First-principles data

With PBEsol, we obtain for MnCo2Ni9 (space group P4/mmm, no. 123) (at 4 GPa) a volume of 10.4 A^3/atom. Calculations on cubic perovskite SrSnO3 (+1.5% biaxial strain in the (111) plane) with r²SCAN yield a volume of 13.7 A^3/atom. When unstrained SrSnO3 (Pnma) is measured, the volume is 13.13 Å³/atom (diffraction). With PET-OMat-S (machine-learned potential), we obtain for La3RuSn (space group Pm-3m, no. 221) (at 1 GPa) a volume of 31.8 A^3/atom. With HSE06+D3, we obtain for SiCl4 (space group I-43m, no. 217) (at 1 GPa) a volume of 30.5 A^3/atom. Calculations on Ba2Al2O5 (space group P4/mmm, no. 123) with MACE-MPA-0 (machine-learned potential) yield a volume of 13.8 A^3/atom. With r²SCAN+D3(BJ), we obtain for C10H4Sb2S2 (space group P21/c, no. 14) a volume of 13.7 A^3/atom. With r²SCAN, we obtain for Nb2Pt2GeSi (space group Pmc21) a volume of 15.6 A^3/atom. Calculations on Sc4As2Se3 (space group C2/m, no. 12) with BEEF-vdW yield a volume of 23.7 A^3/atom.